Calculated properties

ZnSiO3 (zinc metasilicate) (Ibam), starting from the C2/c structure by r2SCAN meta-GGA => calculated band gap 4.00 eV
Ba2TiSnO6 (P4/mmm), +1% uniaxial strain along [001] by DFT (PBE) => volume 13.9 Å³ per atom
Ge2 S3 Se1, nanosheet by r2SCAN meta-GGA => calculated smallest direct gap 0.655 eV
C1 Cd1 O1 (I212121), +3% isotropic strain within the (001) plane by DFT (PBEsol) (remark: doubtful) => lattice constant b 6.626 Å
Mo1 O6 Te1, nanosheet by DFT (PBE) (remark: doubtful) => density of states within about 0.2 eV of the Fermi level 0.217 states/eV per atom
HfTiO4 (hafnium titanate) (P21212) by DFT (PBEsol) => formation energy -3.36 eV per atom; vs experiment: HfTiO4 (orthorhombic alpha-PbO2 type, disordered, Pbcn): formation enthalpy = -2034 kJ/mol (powder, 298 K, oxide-melt solution calorimetry with tabulated oxide enthalpies)
C4 Ge2 Pb3 Sn3 (P3m1), at a pressure of 4.5 GPa by DFT-LDA => density of states within about 0.4 eV of the Fermi level 0.192 states/eV per atom
Cs2NaInCl6 (Fm-3m) by DFT (PBEsol) => lowest optical phonon at the zone centre (negative if imaginary) 21.11 cm⁻¹, mean electronic relative permittivity 2.972, long-wavelength refractive index (mean over directions) 1.724, birefringence (extraordinary less ordinary index) 0.000
Ba1 Cl1 Ge1 Hf1 (R3m) by DFT (PBEsol) => density of states within about 0.2 eV of the Fermi level 0.572 states/eV per atom, mean Fermi velocity 3.877 10⁵ m/s
Hg2 S1 Se1 (P3m1), -2.25% (0001) biaxial strain, out-of-plane dimension fixed by Stillinger-Weber (force field) => lowest optical phonon at the zone centre (negative if imaginary) 49.78 cm⁻¹
Ga2O3 (gallium sesquioxide) (R-3), uniaxial [0001] strain of +2.4% by mBJ => calculated band gap 4.82 eV; vs experiment: unstrained Ga2O3 (β, C2/m): band gap = 4.7 eV
In6 La1 Sc1 (P4/mmm), +2.4% isotropic strain within the (001) plane by DFT (PBEsol) => volume 24.8 Å³ per atom
H3 O9 P3 Sc2 (P63/m), +1.5% isotropic strain within the (0001) plane by HSE06 hybrid DFT => calculated smallest direct gap 6.651 eV
VGe2 (P6422), on the lattice of VSi2 by PW91 => density of states within about 0.2 eV of the Fermi level 0.580 states/eV per atom
Rh6 Ta1 W1 (P4/mmm) by TPSS => density of states within about 0.2 eV of the Fermi level 0.601 states/eV per atom
wurtzite gallium mononitride by GW (G0W0 from PBE) => calculated smallest direct gap 3.094 eV; vs experiment: band gap = 3.45 eV (wurtzite, 298 K)
B3 F1 Fe5 O9 (Cm) by r2SCAN meta-GGA => magnetic moment 0.22 μB per atom
BiVO4 (bismuth vanadium tetraoxide) (P-4m2) by WC => lowest optical phonon at the zone centre (negative if imaginary) -277.7 cm⁻¹
Ga1 O3 Sc1 (R-3), uniaxial [11-20] strain of +1.5%, laterally clamped by PET-OMat-S (machine-learned potential) => energy relative to the unstrained cell 2.392 meV/atom, uniaxial stress, positive in tension 4.607 GPa
NbMo7N8 (P3m1), -3% uniaxial strain along [0001] by DFT (PBE) => lattice constant a 5.824 Å, lattice constant c 5.515 Å, density 8.985 g/cm³, mean distance to the nearest neighbour 2.150 Å, shortest distance from Mo to its first shell of neighbours 2.145 Å, longest distance from Mo to its first shell of neighbours 2.205 Å
Mo1 N2 Ta1 (P-3m1) by DFT (PBE) => volume 10.5 Å³ per atom
Hf2 O8 Ti1 Zr1 (I-4), -1.2% isotropic strain within the (100) plane by DFT (PBEsol) (remark: doubtful) => hole mass (harmonic mean over directions) 1.556 m_e
Mo1 S3 Se1 W1 (R3m) by GFN1-xTB (tight binding) => hole mass (harmonic mean over directions) 1.233 m_e
Al1 As3 Ga1 In2 P1 (Cm), +2.4% isotropic strain within the (001) plane by r2SCAN meta-GGA => electron effective mass 0.06 electron masses